Computed values

cubic AgNi2Si in Fm-3m, no. 225 by LDA → volume 11.9 Å³ per atom
orthorhombic CuRh in Pmmn, no. 59 by PET-OMAD-S (machine-learned potential) → volume 12.6 Å³ per atom
hexagonal Ag5Sr in P6/mmm, no. 191 by PET-MAD-S 1.6 (machine-learned potential) → volume 21.6 Å³ per atom; vs experimental value: volume = 21.29 Å³/atom (diffraction)
LiPd2Sn in Fm-3m by PET-OMAD-S (machine-learned potential) → volume 15.2 Å³ per atom; vs experimental value: volume = 15.36 Å³/atom (diffraction)
cubic AgAlCu in F-43m, no. 216 by PBEsol → volume 16.5 Å³ per atom
cubic MgO4Sr3 in Pm-3m, no. 221 by PBEsol → volume 15.5 Å³ per atom
tetragonal BrClH2Sr2 in P4mm, no. 99 by PBEsol → volume 19.9 Å³ per atom
trigonal Al3Ni2Ru in P-3m1, no. 164 by PET-OMAD-S (machine-learned potential) → volume 12.2 Å³ per atom
trigonal CaP2Zn2 in P-3m1, no. 164, at a pressure of 10 GPa by LDA → volume 16.3 Å³ per atom; vs experimental value: CaP2Zn2 (P-3m1) at ambient pressure: volume = 19.31 Å³/atom (diffraction)
tetragonal LiSbZn in P4/nmm, no. 129 by PBEsol → volume 20.1 Å³ per atom
tetragonal AlAsB2P2 in I-4m2, no. 119 by PBEsol → volume 15.0 Å³ per atom
AlAs, [001] axis strained uniaxially by -1% by PBE+D3(BJ) → volume 22.7 Å³ per atom; vs experimental value: unstrained AlAs (F-43m): volume = 22.67 Å³/atom (diffraction)